Computed values

* Dy3Ga5O12 [Ia-3d], on the r2SCAN+rVV10 structure: DFT (r2SCAN) electronic permittivity 3.85
* tetragonal triuranium silicide: BEEF-vdW volume 19.4 Å³ per atom [measured: volume 19.77 Å³/atom (diffraction)]
* wurtzite BeO [P63mc]: PBE0 highest phonon at Γ with LO-TO splitting 1120 cm⁻¹ [measured: zone-centre LO phonon 32.7 THz]
* HoPt2 [Fd-3m, #227]: DFT-PBEsol lattice constant a 7.567 Å [measured: a = 7.591 Å (powder X-ray diffraction)]
* Cr2SiO4 [Fddd]: DFT-PBEsol (remark: it relaxed far from the starting structure) formation energy -1.97 eV per atom
* Bi3(TeO6)(BO3) [P63, #173]: revPBE lattice constant a 9.064 Å, lattice constant c 5.969 Å [measured: a = 8.751, c = 5.898 Å (293 K, diffraction)]
* nickel chromite [Fd-3m, #227]: DFT (r2SCAN) (remark: in the listed cell's axes, as a mean over any domains of the calculated Imma structure) elastic constant C11 258 GPa, elastic constant C12 167 GPa, elastic constant C13 167 GPa, elastic constant C33 258 GPa, elastic constant C44 82.1 GPa, elastic constant C66 82.1 GPa [measured: C11 252 GPa (spinel), C12 140 GPa (spinel), C44 83.5 GPa (spinel)]
* 3R-zirconium dichloride [R3m, #160]: r²SCAN+D4 formation energy -2.02 eV per atom [measured: ZrCl2 (phase not stated): formation enthalpy -502 kJ/mol (298.15 K)]
* Ca4Al6WO16 [I-43m, #217]: r²SCAN+D4 bulk modulus 90 GPa [measured: Ca4Al6WO16 (sodalite type): bulk modulus 59 GPa]
* Eu3Fe5O12 garnet: hybrid DFT (HSE06) bulk modulus 159 GPa [measured: bulk modulus 155 GPa (garnet, single crystal, 298 K, from single-crystal stiffnesses)]
* calciotantite (CaTa4O11): revTPSS formation energy -2.93 eV per atom
* Li2SO4·H2O [P21], on the r2SCAN structure: DD-RSH-CAM calculated band gap 11.17 eV
* manganese distannide [I4/mcm, #140]: r²SCAN+rVV10 cohesive energy 3.50 eV per atom
* alpha-hafnium: LAK bulk modulus 112 GPa [measured: bulk modulus 109 GPa (300 K)]
* KBOC [R3m, #160]: RPBE formation energy -2.25 eV per atom
* cadmium oxide [Fm-3m, #225]: HSEsol formation energy -1.09 eV per atom [measured: formation enthalpy -258.2 kJ/mol (fcc, 298 K)]
* kyawthuite (bismuth antimonate): r²SCAN+rVV10 highest phonon at Γ with LO-TO splitting 776 cm⁻¹
* K2PdSe10 [Pbam], on the r2SCAN+rVV10 structure: r²SCANh calculated band gap 1.56 eV
* Ba5(BO3)3F [Pnma, #62]: r²SCAN+rVV10 lattice constant a 7.562 Å, lattice constant b 14.706 Å, lattice constant c 10.274 Å [measured: a = 7.608, b = 14.83, c = 10.287 Å (293 K, diffraction, on the paper's own axes)]
* beta-sodium disulfide: vdW-DF-cx volume 22.2 Å³ per atom [measured: Na2S2 (R-3m): volume 26.23 Å³/atom (diffraction)]
* Cs2KMnF6 [Fm-3m, #225]: PBE+D3 spin moment of Mn 3.17 μB
* 9R-BaRuO3 [R-3m]: rev-vdW-DF2 formation energy -2.00 eV per atom
* B1 rubidium iodide, geometry optimized at the r²SCAN+rVV10 level: hybrid DFT (HSE06) calculated band gap 4.90 eV [measured: band gap 6.1 eV (rocksalt)]
* Be3Mn4Si3O12S [P-43n]: PBE0 bulk modulus 122 GPa [measured: bulk modulus 111 GPa (helvite, single crystal, single-crystal compression)]
* alpha-bismuth tantalate, r2SCAN-optimized structure: evGW0 calculated band gap 4.78 eV [measured: BiTaO4 (P-1): band gap 3.06 eV (powder, UV-vis diffuse reflectance)]
* Hf3Ge2 [P4/mbm, #127]: rVV10 volume 19.3 Å³ per atom
* potassium triniobate [Cmcm, #63]: optB88-vdW volume 15.2 Å³ per atom [measured: volume 14.91 Å³/atom (diffraction)]
* langbeinite-type thallium cadmium sulfate: optB88-vdW volume 14.7 Å³ per atom [measured: volume 14.89 Å³/atom (295 K, diffraction)]
* titanium oxybromide [Pmmn, #59]: r²SCAN+D3 lattice constant a 3.483 Å, lattice constant b 3.764 Å, lattice constant c 8.509 Å [measured: a = 3.487, b = 3.787, c = 8.529 Å (diffraction, on the paper's own axes)]
* scheelite-type calcium molybdate: PBE+D3 (remark: without LO-TO splitting) highest zone-center phonon frequency 871 cm⁻¹ [measured: highest zone-centre phonon 880 cm⁻¹ (scheelite, powder, Raman)]
* tolbachite (copper(II) chloride) [C2/m, #12]: PBE0 calculated band gap 3.80 eV
* rock-salt yttrium antimonide [Fm-3m, #225]: PBE+D3 elastic constant C33 167 GPa, elastic constant C44 23.1 GPa, elastic constant C66 23.1 GPa